DFT results

Ge2 Si2 Ti3 V1 (Pm, no. 6)
functional: SevenNet-0 (machine-learned potential)
remark: without LO-TO splitting
top optical phonon: 346 cm⁻¹

Ga2 Li2 S3 Se1 (C2, no. 5), +2.25% shear, axes [001] and [010]
functional: PBEsol
lowest optical phonon at the zone centre (negative if imaginary): 90.43 cm⁻¹
mean electronic relative permittivity: 5.296
long-wavelength refractive index (mean over directions): 2.301

Mg1 Y5 (P-6m2, no. 187)
functional: PBEsol
density of states within about 0.2 eV of the Fermi level: 1.657 states/eV per atom
shear modulus (Hill average): 20.21 GPa
Young's modulus (Hill average): 51.86 GPa
elastic constant C11: 64.20 GPa
elastic constant C12: 25.20 GPa
elastic constant C13: 26.51 GPa

As1 Cl1 Se1 (P3m1, no. 156), pressurized to 4 GPa
functional: r²SCAN+D3(BJ)
volume: 22 Å³ per atom

Mo1 S5 Se3 W3 (P3m1, no. 156), +1.6% [11-20] uniaxial strain
functional: rVV10
remark: without LO-TO splitting
top optical phonon: 433 cm⁻¹

Ge1 Si3 Ti1 W1 (C2, no. 5)
functional: PET-OMat-S (machine-learned potential)
volume: 14 Å³ per atom

Cd1 Se1 (I4/m, no. 87)
functional: PBEsol+D3
volume: 33 Å³ per atom
expt.: Cd1 Se1 (P63mc): volume = 28.05 Å³/atom (diffraction)

La3 O1 Zr1 (Pm-3m, no. 221)
functional: SevenNet-l3i5 (machine-learned potential)
shear modulus (Hill average): 17.69 GPa
Young's modulus (Hill average): 48.47 GPa
elastic constant C11: 94.06 GPa
elastic constant C12: 46.42 GPa
elastic constant C44: 14.47 GPa
Poisson's ratio (Hill average): 0.370

As5 B1 Ga4 (R3m, no. 160)
functional: r2SCAN
remark: doubtful: the gap is so narrow that the bands may be inverted
mean electron mass: 0.08 electron masses

LaScGa2 (Fm-3m)
functional: PBEsol
remark: without LO-TO splitting
top optical phonon: 170 cm⁻¹

BaAl2O4 (P6322), -1.5% uniaxial strain along [1-100]
functional: PBEsol
remark: without LO-TO splitting
top optical phonon: 954 cm⁻¹

α-quartz SiO2 (P3_221, no. 154)
functional: HSE06+BSE
binding energy of the lowest direct exciton: 1.323 eV
refractive index at 589 nm with excitons: 1.585
expt.: exciton binding energy = 0.6 eV (α-quartz, single crystal, approximate, absorption edge minus first exciton peak), refractive index = 1.55 (quartz, average index)

Nb1 O7 Si2 Zr1 (C2, no. 5)
functional: PBEsol
remark: doubtful: the cells may be in different spin or electronic states, so their differences needn't come from the stated change
volume: 12 Å³ per atom

Ag1 Ga1 Y2 (Amm2, no. 38)
functional: HSE03
density of states within about 0.2 eV of the Fermi level: 0.678 states/eV per atom
mean Fermi velocity: 3.465 10⁵ m/s

In5NAs4 (Imm2)
functional: GFN1-xTB (tight binding)
volume: 25 Å³ per atom

Au1 O2 Sc1 (R-3m, no. 166)
functional: r2SCAN
energy of formation: -2.4 eV per atom